crystal & space group & case & theory & remark & result & expt. \\
\hline
ZrTaSnS6 & Cm & sheet, 2 layers & PBE+D3(BJ) & - & cleavage energy 0.43 J/m² & - \\
Cl4 Cs1 K3 & R-3m & - & DFT (PBE) & - & hole mass (harmonic mean over directions) 1.857 m_e; shear modulus (Hill average) 8.36 GPa; Young's modulus (Hill average) 21.32 GPa; elastic constant C11 25.77 GPa; elastic constant C12 9.09 GPa & - \\
Al2 Ga3 P5(11-20) & R3m & 7.7 Å film & DFT (PBEsol) & - & ionization potential 5.52 eV & - \\
As1 Ca1 Hg1 & P-62m & - & PBE+D3(BJ) & - & density of states within about 0.4 eV of the Fermi level 0.380 states/eV per atom & - \\
NbCrAlC & P-6m2 & - & DFT (PBEsol) & - & density of states within about 0.2 eV of the Fermi level 0.654 states/eV per atom & - \\
CoAuSi2 & Pmn21 & - & DFT (PBEsol) & doubtful: the average over energy may be far from the value at the Fermi level itself, and can even change the other way & density of states within about 0.4 eV of the Fermi level 0.358 states/eV per atom & - \\
C1 N1 Ti2 V2(100) & C2/m & 10.2 Å film & DFT (PBEsol) & - & work function 3.57 eV & - \\
ZrAl2Ru3 & P-3m1 & - & DFT (PBEsol) & - & density of states within about 0.4 eV of the Fermi level 0.600 states/eV per atom; shear modulus (Hill average) 95.95 GPa; Young's modulus (Hill average) 249.8 GPa; highest zone-centre vibration of the computed cell 318.2 cm⁻¹; Drude plasma energy (mean over directions) 4.475 eV; Drude plasma energy (in the basal plane) 4.610 eV & - \\
Hf1 Pt3 Se8 & P2/m & - & DFT (PBE) & - & density of states within about 0.4 eV of the Fermi level 0.207 states/eV per atom & - \\
Nb1 S4 Sn1 & C2/m & isolated sheet, 1 layer & PBE+D3(BJ) & - & calculated band gap 0.00 eV & - \\
Ag1 Au2 Sn1 & Cmcm & - & DFT (PBEsol) & - & volume 18.6 Å³ per atom & - \\
N2 Zr3 & R-3c & - & DFT (PBE) & - & lattice constant a 5.653 Å; lattice constant c 15.73 Å; density 6.904 g/cm³; mean distance to the nearest neighbour 2.268 Å; shortest distance between two atoms 2.268 Å & - \\
Al2 As2 Ga1 P1(010) & Imm2 & 6.0 Å film & HSE06@PBE & - & ionization potential 5.77 eV & - \\
Pt1 S3 Te1 W1 & P3m1 & In-for-W substitution (In_W), 1 in 4 & rev-vdW-DF2 & - & lattice constant a 3.467 Å; lattice constant c 12.01 Å; mean distance from the doped site to its 6 nearest neighbours 2.780 Å; change in volume per atom 2.130 % & - \\
B1 N1 & P-6m2 & neutral N vacancy (V_N) (site 2 of 2), 48-atom cell & DFT-LDA & doubtful: the moment doesn't fit the electron count, so bands are partly filled on this k-mesh & net spin moment of the cell 0.777 μB; largest spin moment on one atom 0.139 μB & - \\
SnGeSTe & R3m & (11-20) surface, 8.3 Å film & HSE06 hybrid DFT & - & electron affinity 3.86 eV & - \\
Ge1 S3 Se4 Sn3 Te1 & - & isolated sheet & HSEsol & - & electron affinity 5.42 eV & - \\
O5 Ta2(010) & Cmmm & 13.1 Å film & PBE0@PBE & - & ionization potential 7.24 eV & - \\
O6 Sr2 Ti1 Zr1(100) & I4/m & 5.6 Å film & DFT (PBEsol) & - & surface energy 0.99 J/m² & - \\
Sc2InGa2N5 & Imm2 & - & DFT (PBEsol) & - & mean electron mass 0.35 electron masses & - \\
MgZn3S4 & P3m1 & (11-20) surface, 3.8 Å film & HSE06@PBE & - & calculated smallest direct gap 4.359 eV & Zn0.75Mg0.25S (alloy, P63mc): band gap 3.95 eV (film, 300 K, optical transmission) \\
Sn3SeTe2 & C2/m & - & MACE-MPA-0 (machine-learned potential) & - & volume 31.0 Å³ per atom & - \\
Mo1 S4 Se3 Te1 W3 & Pm & - & r²SCAN+D3(BJ) & - & mean distance from Se to its 3 nearest neighbours 2.527 Å; mean distance from Te to its 3 nearest neighbours 2.704 Å & - \\
Hf1 S4 Sn1 & P2/m & isolated sheet, 2 layers & PBE+D3(BJ) & - & calculated smallest direct gap 1.041 eV & - \\
rhombohedral LaAlO3 & R-3c & neutral Al vacancy (V_Al), 40-atom cell, from the pure elements & DFT (PBEsol) & - & defect formation energy 12.45 eV & - \\
Ga1 In3 Se3 Te1 & Cm & isolated sheet, 1 layer & HSE06@PBE & - & calculated band gap 1.99 eV & - \\
O7 Sc1 Si2 Y1 & C2 & Fe-for-Si substitution (Fe_Si), 1 in 6 & r²SCAN+rVV10 & - & net spin moment of the cell 4 μB; largest spin moment on one atom 2.864 μB & - \\
Ge2 Se1 Sn1 Te2(010) & P3m1 & 6.3 Å film & DFT (PBE) & - & surface energy 0.32 J/m² & - \\
Hf1 O4 Zr1(010) & Pc & 5.0 Å film & HSE06@PBE & - & electron affinity 3.08 eV & - \\
Al4 As1 P3 & P-43m & - & PET-OMAD-S+D3(BJ) (machine-learned potential) & - & volume 20.5 Å³ per atom & - \\
Al3 In9 S14 & Pm & - & PET-OMat-S (machine-learned potential) & - & shear modulus (Hill average) 15.33 GPa; Young's modulus (Hill average) 39.65 GPa; highest zone-centre vibration of the computed cell 356.8 cm⁻¹ & - \\
Cd3 Mg1 O6 Zn2 & Cm & - & mBJ & - & mean electron mass 0.33 electron masses & - \\